crystal, symmetry, system, functional, remark, net magnetic moment μ [Bohr magnetons per atom], lab value
lanthanum iron aluminum oxide (La₂FeAlO₆), R3̄, +1.6% isotropic strain within the (0001) plane, rSCAN, "doubtful: the cells may be in different spin or electronic states, so their differences needn't come from the stated change", 0.50, -
manganese tin carbide (Mn₃SnC), Pm3̄m, +2% isotropic strain within the (001) plane, PBE, -, 0.67, "unstrained Mn3SnC (perovskite, Pm-3m): saturation moment per atom = 0.42 μB (ferromagnetic, per Mn atom)"
magnesium manganese zinc nitride (MgMnZnN₃), Cc, "spin-polarized, FM", r²SCAN, -, 0.33, -
Cr5Te8, P-3m1, at 0.5 GPa, PBE, -, 1.10, "CrTe1.6 (alloy, C2/m) at ambient pressure: saturation moment per atom = 0.9231 μB (saturation magnetization)"
L12 Fe₃Ga, -, "spin-polarized, FM", PBE, -, 1.75, -
ReMn5Pt2, P4/mmm, -1.5% biaxial strain in the (001) plane, LDA, -, 0.31, -
WVSe₂Te₂, P6̄m2, -, LDA, -, 0.14, -
Fe2PdNi, P4/mmm, +1.5% biaxial strain in the (001) plane, vdW-DF-C09, -, 1.64, -
EuCaMn4P4, P2/m, -1.6% biaxial strain in the (001) plane, PBE, -, 1.44, -
BiVSe4, P2/m, -, r2SCAN+rVV10, -, 0.12, -
RuCo, R-3m, -, PBE, -, 0.00, -
gadolinium nickel carbide (Gd₃Ni₁₃C₂), P6/mmm, -, PBE+U, -, 1.06, -
GdCuSb2, P4/nmm, -, PBE, -, 1.72, -
FePt, P-6m2, at 8 GPa, LDA, -, 1.47, FePt (P4/mmm) at ambient pressure: saturation moment per atom = 1.7 μB (magnetization)
ruthenium lead tantalum oxide (RuPb₂TaO₆), Fm3̄m, -3% isotropic strain within the (111) plane, PBE, -, 0.10, -
CoRuNi2, C2/m, -, PBE, -, 0.68, -